DFT results

* orthorhombic Ni2CoNpO8 (space group Cmmm): r2SCAN+U theoretical band gap 0.00 eV
* cubic Ba2MgIn (space group Fm-3m): r2SCAN theoretical band gap 0.00 eV
* rhombohedral Na2MnGeF6 (space group R3): HSE06 theoretical band gap 4.55 eV
* monoclinic Ca6Co5O15 (space group C2): HSE06 theoretical band gap 2.57 eV
* orthorhombic K2GeAs2 (space group Ibam): HSE06 theoretical band gap 1.57 eV
* Rb3AcU2O9 (space group P-3m1): r2SCAN theoretical band gap 2.09 eV
* trigonal SrPdV2O8 (space group P-3m1): r2SCAN theoretical band gap 1.93 eV
* rhombohedral Ba2CdB6O12 (space group R-3): GW (G₀W₀@r2SCAN) theoretical band gap 7.37 eV; vs observed: band gap = 4.59 eV (powder, UV-vis-NIR diffuse reflectance)